When TiMoSi2C4 (space group P3m1) (at 4 GPa) is calculated with HSE06 hybrid DFT, the volume is 11 Å³/atom.
We ran PET-MAD-S 1.6 (machine-learned potential) on hexagonal KLaPo2 (space group P6_3/mmc) and found that its volume is 40 Å³/atom.
When orthorhombic zinc tantalum oxide Zn3Ta2O8 (space group Cmce) is calculated with DFT (PBEsol), the volume is 12 Å³/atom. When Zn3Ta2O8 (C2/c) is measured, the volume is 12.26 Å³/atom (diffraction).
When triclinic Cu2InAlSe2S2 (space group P1) is calculated with HSE06 hybrid DFT, the volume is 22 Å³/atom.
When monoclinic GaAlB2P4 (space group Pm) is calculated with r2SCAN meta-GGA, the volume is 16 Å³/atom.
When triclinic Bi2Sb4O8Te (space group P-1) is calculated with DFT (PBEsol), the volume is 20 Å³/atom.
When cubic ZrSn6 intermetallic (space group Fm-3m) is calculated with MACE-MPA-0 (machine-learned potential), the volume is 27 Å³/atom.
When diamond (C) (under uniaxial strain of -0.5% in the [110] direction) is calculated with GFN1-xTB (tight binding), the volume is 6 Å³/atom. Experiment gives unstrained C (Fd-3m) a volume of 5.67 Å³/atom (323 K, diffraction).
When trigonal nickel zinc germanide Ni2Zn2Ge (space group P-3m1) is calculated with SevenNet-0 (machine-learned potential), the volume is 14 Å³/atom.
We ran r2SCAN meta-GGA on orthorhombic barium yttrium silver telluride BaYAgTe3 (space group Cmcm) and found that its volume is 33 Å³/atom. Experiment gives BaYAgTe3 (Cmcm) a volume of 31.42 Å³/atom (diffraction).
When Ge2Se (space group P21/m) is calculated with rVV10, the volume is 26 Å³/atom.
We ran MACE-MPA-0 (machine-learned potential) on orthorhombic aluminum zirconium titanium oxide Al4ZrTiO10 (space group Amm2) and found that its volume is 11 Å³/atom.